DFT results

According to DFT (r2SCAN), L12 Pd3Sn in #221 (ε_biax = -1% in the (001) plane) has an average volume per atom of 15.9 Å^3/atom. In experiments on unstrained Pd3Sn (Pm-3m), the volume is 15.61 Å³/atom (diffraction).
According to DFT (r2SCAN), ordered Ba0.8Sr0.2Te in #166 has an electron band mass of 0.38 m0.
At the PET-MAD-S 1.6+D3(BJ) (machine-learned potential) level, ZrTe5 in #63 (uniaxially strained by +0.75% along [001]) shows an average volume per atom of 33.4 Å^3/atom.
At the BLYP level, Ru3NiAl4 in Cmmm (-0.8% uniaxial strain along [001]) shows a theoretical Eg of 0.00 eV.
At the r2SCAN+rVV10 level, Ga2Se3 in #62 shows a median optical excitation energy of 5.439 eV.
According to r2SCAN+rVV10, Na2La2SbCl5 in #139 (remark: doubtful: it includes the strain energy of another functional's geometry) has an E_f of -2.01 eV atom⁻¹.
At the DFT (PBEsol) level, Na2LiAg3C6 in #155 (remark: doubtful: two programs disagree under PBEsol) shows a theoretical lowest direct bandgap of 2.329 eV.
According to DFT (r2SCAN), ordered CuCNTe0.5Se0.5 in #156 has an E_f of 0.27 eV atom⁻¹.
At the DFT (PBEsol) level, La2Rh4FeSb3 in #115 (in the La2Rh4FeAs3 lattice) shows a net spin moment of 0.30 μ_B/atom.
According to DFT (PBEsol), PtCu3Al6 in #156 (ε_biax = +2.4% in the (0001) plane) has an electronic density of states near the Fermi level (within about 0.2 eV) of 0.267 states/eV per atom, a total energy per atom referenced to zero strain of 12.85 meV/atom and an average in-plane stress (σxx + σyy)/2 (tensile > 0) of 5.393 GPa.
According to hybrid DFT (HSE06), V6Cr2Mo3In in #71 (under an applied pressure of 6 GPa) has an average volume per atom of 13.5 Å^3/atom.
At the mBJ level, Sn3P4 in P-43m (+1.6% biaxial strain in the (111) plane) shows a theoretical Eg of 1.14 eV.
At the DFT (PBEsol) level, SrZrTeO6 in #149 (under an applied pressure of 6 GPa) (remark: doubtful) shows a direction-averaged hole mass mh (harmonic mean) of 6.399 m0.
At the r2SCAN+rVV10 level, C8H6O4S2W in #2 (under an applied pressure of 1 GPa) shows a direction-averaged hole mass mh (harmonic mean) of 3.306 m0.
At the DFT (PBEsol) level, Mg3HfTi2Ag6 in #65 (in the Mg3HfTi2Pd6 lattice) shows an electronic density of states near the Fermi level (within about 0.4 eV) of 0.695 states/eV per atom, a spin polarisation near the Fermi level of 7.62 % and a maximum site-projected spin moment of 0.719 μB.
According to PET-OMat-S (machine-learned potential), Re3Pt12Cu in #123 (shear strain of +3% between the [001] and [100] directions) has a total energy per atom referenced to zero strain of 4.583 meV/atom and a shear stress τ of 3.189 GPa.